At the TM level, NaLiNb2S4 (P-3m1) shows a formation enthalpy of -1.41 eV/atom.
According to HSE06, BiSbSe3 (Cm) has a calculated band gap E_g of 0.98 eV.
At the MS1 level, Pb2HfSnO6 (Fm-3m) shows a calculated band gap E_g of 2.85 eV.
According to MACE-MPA-0 (machine-learned potential), Ag2AlInSTe3 (P1) has a bulk modulus of 40 GPa.
At the OFR2 level, SbTeSe3 (P21/m) (pressure: 1.5 GPa) (remark: doubtful: the cell's symmetry or starting geometry may have kept it from a lower structure) shows a density of states within about 0.2 eV of the Fermi energy of 0.385 states/eV per atom.
According to PET-OMAD-S (machine-learned potential), Cu2GeS2Te (Imm2) has a volume per atom of 20.3 Å^3/atom.
According to r2SCAN+D3(BJ), antimony(III) oxide (C2/m) has a median of the optical transition energies of 5.479 eV.
According to GAM, MoWB4 (R-3m) (ordered, space group R-3m, 0% unlike pairs) has a volume per atom of 8.8 Å^3/atom.
According to PBEsol+DMFT, CaLaPd2Pb2 (P-3m1) has a calculated band gap E_g of 0.00 eV.
According to EAM (force field), Ru (Fm-3m) has a volume per atom of 14.3 Å^3/atom. In experiments on Ru (P63/mmc), the volume is 13.55 Å³/atom (diffraction).
According to PBEsol, ullmannite-type IrBiSe (+0.8% strain applied along the [111] axis) has a volume per atom of 20.9 Å^3/atom.
According to PET-OMAD-S (machine-learned potential), BaZrN2 (P4/nmm) (+3% strain applied along the [001] axis) has a volume per atom of 18.1 Å^3/atom.
According to TASK, CClN (R3m) has a hole effective mass m_h* harmonically averaged over directions of 2.309 m₀.
At the AM05 level, fcc iron shows a magnetization M of 2.42 μB per atom. Experimentally, Fe (fcc, Fm-3m) has a saturation moment per atom of 2.5 μB (film, metastable fcc, epitaxial, high-spin, lattice constant 3.65 A).
According to r²SCAN, Pd2CuAuZn (Cmcm) has a density of states within about 0.2 eV of the Fermi energy of 0.280 states/eV per atom.
At the rev-vdW-DF2 level, ZrPt2S2Se4 (Cm) shows a volume per atom of 21.7 Å^3/atom.